DFT results

EuPd₃B (Pm3̄m) by r2SCAN meta-GGA => V/N 16.3 Å^3/atom; vs expt.: volume = 14.78 Å³/atom (diffraction)
BaSnCl4 (P4/mmm) by PET-MAD-S 1.6 (machine-learned potential) => V/N 30.0 Å^3/atom
CrPt₄Zn (P4/mmm) by HSE06 hybrid DFT (remark: not the ground state; doubtful) => V/N 14.7 Å^3/atom
L10 FePd (P4/mmm), spins parallel by DFT-LDA => V/N 12.8 Å^3/atom
Ag2GeSTe2 (Cmc21), -1.6% uniaxial strain along [100] by DFT (PBEsol) => V/N 26.8 Å^3/atom
Sn₅STe₄ (R3̄m), +2% biaxial strain in the (10-10) plane by GAM => V/N 36.3 Å^3/atom
In₂Ga₃N₅ (R3m) by PET-MAD-S 1.6 (machine-learned potential) => V/N 13.0 Å^3/atom
Fe₃NiS₆ (R3̄) by r2SCAN meta-GGA (remark: doubtful) => V/N 16.1 Å^3/atom
Pb₆CdS₇ (I4/mmm), -1% biaxial strain in the (001) plane by DFT (PBEsol) => V/N 24.5 Å^3/atom
AgInGeSe₄ (I4̄) by PET-OMat-S (machine-learned potential) => V/N 27.7 Å^3/atom
ScMo₅ (C2/m) by HSE06 hybrid DFT => V/N 16.1 Å^3/atom
TiPt₉Cu₂ (P4/mmm) by r2SCAN meta-GGA => V/N 14.7 Å^3/atom